trigonal ordered ZnS₀.₅Se₀.₅ (P3m1, trigonal); PET-MAD-S 1.6 (machine-learned potential); compression modulus 67 GPa
tetragonal AuBr (P4₂/ncm, tetragonal), (001) biaxial strain, ε = -1.6%; PBE+D3(BJ); relative change in the (001) interplanar spacing 2.051 %
tetragonal Pb₃S₂Se (I4/mmm, tetragonal), (001) biaxial strain, ε = +1%; PBEsol; relative change in the (001) interplanar spacing -0.195 %
rhombohedral Ta₂CSi (R3̄m, rhombohedral); PBE; volume per atom 14.2 Å^3/atom
cubic ordered In₀.₇₅Ga₀.₂₅P (P4̄3m, cubic), uniaxial ε_[110] = -3.6%, ε⊥ = 0; GW (G0W0@PBE); computed energy gap 1.41 eV; vs experiment: In0.75Ga0.25P (P63mc): band gap = 1.6 eV (nanostructure, 10 K, photoluminescence assigned to band-to-band emission)
rhombohedral ordered Mg₃P₀.₅As₁.₅ (R3̄m, rhombohedral); r2SCAN; volume per atom 22.9 Å^3/atom
CuAu-I ordered In₀.₅Ga₀.₅As; HSE06; computed minimum direct band gap 0.397 eV; vs experiment: In0.5Ga0.5As (alloy, F-43m): band gap = 0.81 eV
orthorhombic Pb₂MgSSe₂ (Immm, orthorhombic), (010) biaxial strain, ε = +3%; PBE; volume per atom 28.1 Å^3/atom
trigonal Zr₂InTe₃ (P3̄m1, trigonal); PET-OMat-S (machine-learned potential); E_f -0.61 eV/atom
monoclinic Ti₂TaNbO₈ (Pm, monoclinic), (100) biaxial strain, ε = +2.4%; PET-OMat-S (machine-learned potential); volume per atom 11.7 Å^3/atom
rock salt BaS (Fm3̄m, cubic); PET-OMat-S+D3(BJ) (machine-learned potential); volume per atom 32.6 Å^3/atom; vs experiment: volume = 32.58 Å³/atom (diffraction)
wurtzite GaAs; GW (G0W0@PBEsol); computed energy gap 1.15 eV; vs experiment: GaAs (phase not stated): band gap = 1.42 eV (298 K, direct, high purity)
Ge-III, [110] axis strained uniaxially by +2.4%; PBE; lattice constant a 6.064 angstrom; c-axis lattice parameter 7.141 angstrom; D_calc 5.513 g/cm³; avg. NN distance rNN 2.531 angstrom; minimum first-shell coordination distance d_min of Ge 2.528 angstrom; largest Ge–ligand distance in the first coordination shell 2.559 angstrom; vs experiment: Ge (γ, tP12, P43212): density = 5880 kg/m³, or 5.88 g/cm³ (metastable, decompressed from high pressure); unstrained Ge (γ, tP12, P41212): a = 5.93, c = 6.98 Å (metastable, decompressed from β-Ge)
hexagonal Ge₂Sb₂Te₅; rVV10; volume per atom 31.6 Å^3/atom
rhombohedral Sc₂InGaO₆ (R3, rhombohedral), +4.5% shear deformation between [0001] and [112̄0]; PBEsol (remark: doubtful); directionally averaged hole effective mass (harmonic mean) 1.907 mₑ
Cd2SSe (R3m); HSE06@PBE; computed minimum direct band gap 1.394 eV
rhombohedral CdSnO₃ (R32, rhombohedral); PBEsol (remark: doubtful); directionally averaged hole effective mass (harmonic mean) 1.609 mₑ
cubic NiCu (Pm3̄m, cubic); RPBE (remark: doubtful: it includes the strain energy of another functional's geometry); relative energy E_rel vs. the CuPt-type polymorph 70.64 meV/atom
orthorhombic Ta₃CN₂ (Amm2, orthorhombic), (001) biaxial strain, ε = -1.2%; PBEsol; computed energy gap 0.00 eV
orthorhombic Nb₂ZrMoO₈ (Pmm2, orthorhombic), [010] axis strained uniaxially by +1.5%; PBEsol; stress along the uniaxial loading direction (positive for tension) 3.483 GPa
trigonal Cs₂TiWBr₆ (P3̄m1, trigonal); PBE (remark: doubtful); D(E) averaged from about 0.2 eV below to about 0.2 eV above EF 0.310 states/eV per atom
hexagonal AgCaP (P6̄2m, hexagonal); r2SCAN; E_f -0.87 eV/atom
monoclinic Ge₂Bi₂STe₄ (Cm, monoclinic); WC; computed energy gap 0.21 eV
orthorhombic Al₃GaSb₂As₂ (Cmm2, orthorhombic); PBEsol; directionally averaged hole effective mass (harmonic mean) 0.163 mₑ